According to DFT (LDA), orthorhombic HfN3TiW (space group Imm2) has a density of states within about 0.2 eV of the Fermi energy of 0.385 states/eV per atom. At the DFT-r2SCAN level, rhombohedral Al4AsP3 (space group R3m) (strained +1.5% in shear between [0001] and [11-20]) (remark: doubtful) shows a CBM effective mass of 0.33 m₀. According to HSE06@PBE, WMo3Te8 (space group P-6m2) (+3% uniaxial strain along [0001]) has a computed direct band gap of 1.513 eV. At the MACE-MPA-0 (machine-learned potential) level, orthorhombic HfN4Nb2Zr (space group Pmmm) (under biaxial strain of +2.25% in the (100) plane, other dimensions fixed) shows an energy relative to the unstrained structure of 21.26 meV per atom and an average in-plane stress (tensile positive) of 12.54 GPa. When Ba2PbO4 (I4/mmm) is measured, the band gap is 1.45 eV (powder, diffuse reflectance). According to SCAN, orthorhombic barium orthoplumbate (space group Pbam) has a computed energy band gap of 1.53 eV. At the PET-OMat-S (machine-learned potential) level, orthorhombic FeNiO5Ti (space group Amm2) (remark: without LO-TO splitting) shows a top zone-centre optical mode of 744 cm⁻¹. At the PET-OMAD-S (machine-learned potential) level, trigonal Cd3HgSe4 (space group P3m1) shows an average volume per atom of 28.3 Å³/atom. According to DFT (LDA), hexagonal lanthanum chloride (space group P63/m) (biaxially strained by -0.8% in the (0001) plane) has an average volume per atom of 24.6 Å³/atom. At the GFN1-xTB (tight binding) level, orthorhombic NbO8Ru3 (space group Cmmm) (uniaxially strained by -4.5% along [100]) (remark: doubtful: it relaxed to a cell whose proportions differ from the given one's by over 8%) shows an average volume per atom of 10.4 Å³/atom. At the DFT-PBE level, rhombohedral Cl8Hf3Na2 (space group R-3m) (at the lattice parameters of Na2Ti3Cl8) shows a density of states within about 0.4 eV of the Fermi energy of 0.440 states/eV per atom. According to rev-vdW-DF2, monoclinic CdSe4Sn3 (space group C2/m) has a ρ_calc of 6.124 g/cm³, an average nearest-neighbor distance of 2.747 Å, a unit-cell parameter a of 5.967 Å, a b-axis length of 5.915 Å, a c of 24.23 Å and an angle β between the conventional lattice vectors a and c of 95.79 °. At the DFT-r2SCAN level, rhodium shows a density of states within about 0.2 eV of the Fermi energy of 1.294 states/eV per atom and an average electron speed at the Fermi level of 6.182 10⁵ m/s.